Calculated properties

Ga2CuZr2Y (Cmcm) / DFT (r2SCAN) / cell volume per atom: 20.1 Å^3/atom
Be3LaAs3 (P-31m) / DFT (r2SCAN) / cell volume per atom: 19.3 Å^3/atom
ZnNi2P (Pmn2_1), without spin polarization / DFT (r2SCAN) / cell volume per atom: 12.2 Å^3/atom
Rb2Pt4Pb3 (Fmmm) / r2SCAN+rVV10 / cell volume per atom: 35.5 Å^3/atom
NbMnPb2O6 (P1) / PBE+U / cell volume per atom: 13.4 Å^3/atom
Cr2MnLi2F10 (P4_2nm) / r2SCAN+U / cell volume per atom: 11.1 Å^3/atom
AgK3O (Pm-3m) / hybrid DFT (HSE06) / cell volume per atom: 30.5 Å^3/atom
LiF (lithium fluoride) (P-6m2) / DFT (r2SCAN) / cell volume per atom: 8.0 Å^3/atom [experiment: LiF (Fm-3m): volume 8.17 Å³/atom (diffraction)]
Tl2PdSr (Cmcm) / DFT (r2SCAN) / cell volume per atom: 25.8 Å^3/atom [experiment: volume 25.20 Å³/atom (273 K, diffraction)]
SbPO4 (antimony orthophosphate) (Fddd) / DFT (r2SCAN) / cell volume per atom: 19.8 Å^3/atom
PtSc (Cmcm) / DFT-PBE / cell volume per atom: 18.9 Å^3/atom [experiment: PtSc (Pm-3m): volume 17.45 Å³/atom (diffraction)]
GaInCs2Te4 (I-42m) / DFT (r2SCAN) / cell volume per atom: 39.4 Å^3/atom
Co2NiNa2S4 (C2/m) / r2SCAN+rVV10 / cell volume per atom: 19.0 Å^3/atom
ReHfKO6 (Ima2) / DFT (r2SCAN) / cell volume per atom: 17.0 Å^3/atom
SnTh2N2Br (P4/nmm) / DFT (r2SCAN) / cell volume per atom: 22.7 Å^3/atom
orthorhombic dysprosium orthochromite / DFT-PBE / cell volume per atom: 11.1 Å^3/atom [experiment: volume 10.97 Å³/atom (diffraction)]